How well do first-principles methods describe PbSc2S4 (Pnma)?

Volume: calculated: r2SCAN+rVV10 21.42 Å³/atom; PET-MAD-S 1.6 (machine-learned potential) 21.75 Å³/atom; r²SCAN 21.69 Å³/atom; PBE 21.86 Å³/atom; HSE06 21.59 Å³/atom; PET-OMAD-S (machine-learned potential) 20.93 Å³/atom; PBEsol 20.96 Å³/atom; HSEsol 20.96 Å³/atom; MACE-MPA-0 (machine-learned potential) 21.92 Å³/atom | expt.: 21.40 Å³/atom (diffraction)